Calculated properties

crystal; symmetry; system; functional; remark; result; measured
NbTi3C4; R-3m; -; LDA; -; "lattice constant a 3.052 Å; lattice constant c 29.79 Å"; -
Si3GeSn2(100) surface; Imm2; 8.2 Å thick hydrogen-passivated film; PBEsol; -; ionization potential 4.5 eV; -
AlP; -; (110) surface slab, around 10 angstroms thick, outermost phosphorus swapped out for arsenic; PBEsol; -; ionization potential 5.5 eV; -
CaCd2As2(11-20) surface; P-3m1; 8.7 Å slab; r2SCAN; -; electron affinity 3.6 eV; -
L12 PtNi3; Pm-3m; -; EAM (force field); -; volume 11 Å³ per atom; -
Ag2Tl2AsCl; Pmn2_1; -; SevenNet-0 (machine-learned potential); -; volume 29 Å³ per atom; -
ordered AgBr0.5Cl0.5; P4/mmm; -; LDA (VWN); -; computed band gap 0.3 eV; -
ReSTe; P6_3mc; 2D form, 2 ML; PBE+rVV10L; -; density of states within about 0.2 eV of the Fermi level 0.837 states/eV per atom; -
PtSeTe; -; neutral Te vacancy (site 1 of 3) in a sheet, 36-atom cell; PBE; -; density of states within about 0.4 eV of the Fermi level 0.295 states/eV per atom; -
CoNiB2(010) surface; Amm2; 7.2 Å slab; PBEsol; -; density of states within about 0.2 eV of the Fermi level 0.594 states/eV per atom; -
AlH3; R-3c; (11-20) surface, 6.7 Å film; HSE06@PBE; -; ionization potential 7.2 eV; -
HfTaSi; Fmmm; (110) surface, 4.5 Å film; PBE; -; surface energy 2.2 J/m²; -
Al4PAs3; Amm2; neutral P-on-As antisite (site 2 of 2), 64-atom cell, from the pure elements; PBE; doubtful: it includes the strain energy of another functional's geometry; formation energy -0.4 eV; -
ordered Cd0.25Hg0.75Te; Pmm2; neutral mercury vacancy (V_Hg) (site 2 of 4), relative to the pure elements, supercell of 32 atoms; r²SCAN+rVV10+SOC; doubtful: it includes the strain energy of another functional's geometry; formation energy 1.4 eV; -
rock-salt CsCl(001) surface; -; 10.6 Å slab; rVV10; -; ionization potential 5.9 eV; CsCl (Pm-3m): ionisation energy 7.71 eV (photoelectric threshold)
ZnSiN2; R-3m; -; PBEsol; -; static dielectric constant 42; -
ordered ZnS0.6Se0.4; Cm; -; revPBE+D3(BJ); doubtful: it includes the strain energy of another functional's geometry; formation energy -0.8 eV per atom; -
body-centered cubic Mg; -; -; r²SCAN+D3(BJ); -; "density of states within about 0.4 eV of the Fermi level 0.393 states/eV per atom; shear modulus (Hill average) 13.19 GPa; Young's modulus (Hill average) 35.73 GPa; elastic constant C11 42.31 GPa; elastic constant C12 40.15 GPa; elastic constant C44 38.94 GPa"; "Mg (P63/mmc): shear modulus 17.3 GPa (single crystal, Hill average of measured single-crystal constants); Mg (hexagonal, P63/mmc): Young's modulus 45 GPa"
Zr2Ag; I4/mmm; -; r2SCAN; -; "density of states within about 0.2 eV of the Fermi level 0.531 states/eV per atom; mean Fermi velocity 4.369 10⁵ m/s"; -
SnPbSi2Ge4; Fmm2; -; PBE; -; density of states within about 0.4 eV of the Fermi level 0.073 states/eV per atom; -
Li6GeMoO8; P2; oxygen-site fluorine (F_O) (next to 5 Li and 1 Mo), 12.5% F-doped; PBE; -; "computed widest gap near the Fermi level 1.431 eV; computed gap between filled and empty levels 0.658 eV"; -
ordered Mg0.5Zn0.5O(11-20) surface; R3m; 6.5 Å slab; PBE; doubtful: it includes the strain energy of another functional's geometry; surface energy 1.1 J/m²; -
monoclinic HfO2(001) surface; -; 5.2 Å slab; LDA; -; electron affinity 3.3 eV; HfO2 (phase not stated): electron affinity 2.7 eV
IrCoGeSi; -; (100) film, about 14 Å thick (on the ordered crystal's own axes); PBE; -; "lattice constant a 4.646 Å; lattice constant b 4.780 Å; mean distance to the nearest neighbour 2.385 Å; height between the outermost atoms 12.66 Å"; -